Within DFT-PBEsol, Al₃CuAs₂Te₂ (P4̄m2) is found to have a volume of 25 Å³ per atom.
ZnSnSb2 (I-42d) (+1.5% uniaxial strain along [100]) was studied in hybrid DFT (HSE06), where its volume equals 32 Å³ per atom.
Within r²SCAN+rVV10, Ga2RuIr (Fm-3m) is found to have a volume of 13 Å³ per atom.
TaNb2Si6 (C222) was studied in DFT-PBEsol, where its volume equals 14 Å³ per atom.
BeCd₃S₂Te₂ (Pm) (-1.5% biaxial strain in the (001) plane) was studied in hybrid DFT (HSE06), where its volume equals 26 Å³ per atom.
elemental chlorine (I4/mmm) was studied in vdW-DF2, where its volume equals 25 Å³ per atom. In experiments on Cl (Cmce), the volume is 28.86 Å³/atom (113 K, diffraction).
Within DFT-PBEsol, Co₂MgCaSi₂ (P3̄m1) is found to have a volume of 16 Å³ per atom.
Within rev-vdW-DF2, TaPtF₆ (C2/m) is found to have a volume of 15 Å³ per atom.
Within optB88-vdW, cubic VCaO₃ (remark: doubtful) is found to have a volume of 11 Å³ per atom.
Within DFT (r2SCAN), GaCo₂Zr Heusler alloy (-2% biaxial strain in the (001) plane) is found to have a volume of 13 Å³ per atom.
dicalcium cuprate (Immm) (at 5 GPa) was studied in WC, where its volume equals 12 Å³ per atom. As measured, Ca2CuO3 (Immm) at ambient pressure has a volume of 12.56 Å³/atom (diffraction).
scandium polonide (P6₃/mmc) was studied in r²SCAN+SOC, where its volume equals 28 Å³ per atom. Measurements on ScPo (P63/mmc) find a volume of 26.50 Å³/atom (diffraction).
Within DFT (r2SCAN), VTaSe4 (P2/c) (remark: doubtful) is found to have a volume of 22 Å³ per atom.
Zn₆Fe (Fm3̄m) (+1% biaxial strain in the (111) plane) was studied in DFT-PBEsol, where its volume equals 14 Å³ per atom.
AlNi₂Hf₂As (I4̄2d) was studied in r²SCAN+rVV10, where its volume equals 17 Å³ per atom.
Within hybrid DFT (HSE06), MgCdS2 (Pmc21) is found to have a volume of 24 Å³ per atom.
Within hybrid DFT (HSE06), MgCdSeTe (Pmn2₁) is found to have a volume of 31 Å³ per atom.
Within MACE-MPA-0+D3(BJ) (machine-learned potential), hafnium(IV) oxide (Pca2₁) is found to have a volume of 11 Å³ per atom. In experiments on HfO2 (P21/c), the volume is 11.53 Å³/atom (diffraction).
Hg₄STe₃ (P4̄3m) was studied in GAM, where its volume equals 37 Å³ per atom.
Fe₇Zr₄Ge₆ (Im3̄m) (+1.5% biaxial strain in the (001) plane) was studied in DFT-PBEsol (remark: doubtful), where its volume equals 14 Å³ per atom.
Within HSE12, Hf4Zr2FeAs2 (Amm2) is found to have a volume of 19 Å³ per atom.
Within DFT (r2SCAN), GaYCO (P6₃mc) is found to have a volume of 14 Å³ per atom.
Within EAM (force field), Ag₅Ti₂ (R3̄m) (at 6 GPa) is found to have a volume of 17 Å³ per atom.
Within DFT-PBEsol, dinickel phosphide (P4₂/mnm) is found to have a volume of 13 Å³ per atom. In the lab, Ni2P (P-62m) shows a volume of 11.17 Å³/atom (diffraction).